{"formula": "chalcopyrite silver gallium telluride", "experimental value": "bulk modulus 41.2 GPa (by x-ray diffraction under pressure, on a powder)", "xc": "r2SCAN+rVV10", "band gap pressure coefficient [meV/GPa]": 72.5, "theoretical band-gap deformation potential dE_g/d ln V [eV]": -3.58, "theoretical direct-gap volume deformation potential a_V [eV]": -3.58, "bulk modulus B [GPa]": 49.4}
{"formula": "Ca2RhIr3Ga4", "sg": "P-4m2, No. 115", "xc": "r2SCAN", "optical dielectric constant (real part, 633 nm)": -4.7, "imaginary part of the dielectric function at 633 nm": 24}
{"formula": "Ag3PdCl7", "sg": "Cm, No. 8", "xc": "r2SCAN+rVV10", "formation energy [eV atom⁻¹]": -0.61}
{"formula": "Ca2Cu2Sn3", "sg": "C2/m, No. 12", "xc": "r2SCAN", "theoretical SOC-corrected band gap [eV]": 0.00}
{"formula": "PdZr2S4", "sg": "Fd-3m, No. 227", "xc": "r2SCAN", "optical dielectric constant (real part, 633 nm)": 3.3, "imaginary part of the dielectric function at 633 nm": 15}
{"formula": "Y3Ni4P4", "sg": "Immm", "xc": "r2SCAN", "mean Bader charge on yttrium atoms [e]": 1.74, "mean Bader charge on nickel atoms [e]": -0.29, "mean Bader charge on phosphorus atoms [e]": -1.02}
{"formula": "Rb3K4O2I3", "sg": "Immm, No. 71", "xc": "r2SCAN+rVV10 shifted to the HSE06 gap", "index of refraction for a-polarized light (589 nm)": 1.76, "refractive index n_b at 589 nm": 1.82, "refractive index at 589 nm for light polarized along c": 1.78}
{"formula": "K2ThSeS2", "sg": "C2/m, No. 12", "xc": "r2SCAN+rVV10", "V/N [Å³ per atom]": 29.9}
{"formula": "Pt2PdAl", "sg": "Fmmm, No. 69", "xc": "r2SCAN", "interband contribution to ε_2 at 0.5 eV": 66, "interband contribution to ε_2 at 0.75 eV": 56, "interband contribution to ε_2 at 1 eV": 27, "interband contribution to ε_2 at 1.25 eV": 24, "interband contribution to ε_2 at 1.5 eV": 25, "interband contribution to ε_2 at 2 eV": 34}
{"formula": "W2RhPt", "sg": "Pmm2", "xc": "r2SCAN", "interband contribution to ε_2 at 0.5 eV": 40, "interband contribution to ε_2 at 0.75 eV": 41, "interband contribution to ε_2 at 1 eV": 36, "interband contribution to ε_2 at 1.25 eV": 34, "interband contribution to ε_2 at 1.5 eV": 27, "interband contribution to ε_2 at 2 eV": 24}
{"formula": "YPt6Sb", "sg": "P4/mmm, No. 123", "xc": "r2SCAN", "bulk modulus B [GPa]": 198}
{"formula": "Cr3Ti3Nb2O16", "sg": "P1, No. 1", "xc": "r2SCAN+U", "⟨V_Bader⟩(Cr) [Å3]": 7.5, "⟨V_Bader⟩(Ti) [Å3]": 6.9, "⟨V_Bader⟩(Nb) [Å3]": 9.2, "⟨V_Bader⟩(O) [Å3]": 13.5}
{"formula": "Cs3KF4", "sg": "Cmmm, No. 65", "xc": "r2SCAN", "r2SCAN gap without SOC [eV]": 6.04}
{"formula": "Ba3Y2F12", "sg": "P4/mbm, No. 127", "xc": "r2SCAN", "ΔE(VB1–VB2) [eV]": 0.00}
{"formula": "CaLaBiFeO6", "sg": "Pc", "xc": "r2SCAN+U", "5d-projected electron count per La site in the occupied bands": 1.2, "occupied La 5d band centre relative to E_F [eV]": -3.86, "4f-projected electron count per La site in the occupied bands": 0.2, "occupied La 4f band centre relative to E_F [eV]": -2.99, "6s-projected electron count per Bi site in the occupied bands": 1.4, "occupied Bi 6s band centre relative to E_F [eV]": -9.08}
{"formula": "PbGa4S7", "sg": "Pc, No. 7", "xc": "r2SCAN", "3p-projected electron count per S site in the occupied bands": 4.6, "occupied S 3p band center relative to the valence band maximum [eV]": -2.09}